DFT results

crystal  space group  case  theory  result  experiment
Ta2CaNaO6  R32, no. 155  -  r²SCAN, from the Fermi surface  mean plasma frequency 3.78 eV  -
(110) Dy2O5C surface  Cmcm, no. 63  -  r²SCAN  surface energy 0.70 J/m²  -
SnAlAgS4  I-4, no. 82  -  r²SCAN+rVV10  density 3.84 g/cm³; energy above competing phases 39 meV/atom; cohesive energy 3.94 eV/atom  -
Y6WO12  R-3  (21-31) surface  r²SCAN+rVV10  surface energy 1.22 J/m²  -
1T-HfTe2  -  -  r²SCAN, with independent particles  film's extinction coefficient k at 365 nm 0.80; film's refractive index n at 365 nm 2.65  -
ScTa4C4  I4/m  -  r²SCAN  bulk modulus 246 GPa  -
AuKS  Cmcm, no. 63  -  rev-vdW-DF2  volume 27.1 Å³ per atom  volume 26.89 Å³/atom (diffraction)
(110) Ti8GaN4 surface  I4/m, no. 87  -  r²SCAN  work function 3.68 eV  -
Sc2AsS  R-3m, no. 166  -  r²SCAN  magnetic moment 0.00 μB per atom  -
SrZnSe2  P-4m2  -  HSE06  theoretical least direct gap 2.37 eV; theoretical band gap with spin-orbit coupling 1.97 eV  -
zircon-type YAsO4  I41/amd  -  Boltzmann equation in r²SCAN  share of the lattice thermal conductivity that is tunnelling between modes at 300 K by the Boltzmann equation in r2SCAN 3.33 %; ratio of the best direction's lattice thermal conductivity to the worst's at 300 K by the Boltzmann equation in r2SCAN 1.62; lattice thermal conductivity in its worst direction at 300 K by the Boltzmann equation in r2SCAN 11.11 W/(m K); mean width of the phonons, as a share of their frequency, in r2SCAN at 300 K 1.2 %; mean lattice thermal conductivity in r2SCAN at 300 K 13.4 W/(m K)  -
MnHfCl6  P-31c  temperature: 300  Boltzmann equation in PET-OMat, on a structure that the potential relaxed and DFT didn't  mean width of the phonons, as a share of their frequency, at 300 K by the Boltzmann equation in a learned potential 7.00 %; share of the lattice thermal conductivity that is tunnelling between modes at 300 K by the Boltzmann equation in a learned potential 10.00 %; share of the heat-carrying phonons' scattering that is by four-phonon collisions at 300 K by the Boltzmann equation in a learned potential 18.0 %; free path beyond which half of the heat is carried at 300 K by the Boltzmann equation in a learned potential 18.8 nm  -
Ti2CaO4  Cmcm, no. 63  -  r²SCAN, from the optical spectrum  plasma energy of the free electrons 2.01 eV  -
(010) GaLiSi2Se6 surface  Cc, no. 9  -  r²SCAN  surface energy 0.31 J/m²  -
Zn5In2S8  I-4m2  -  r²SCAN  volume 21.6 Å³ per atom  -
Cu2ScLaSi2  P-3m1, no. 164  -  Meep, on r²SCAN  contrast of the mask's dense lines 92.6 %; mask's difference in best focus between two pitches 9.6 nm  -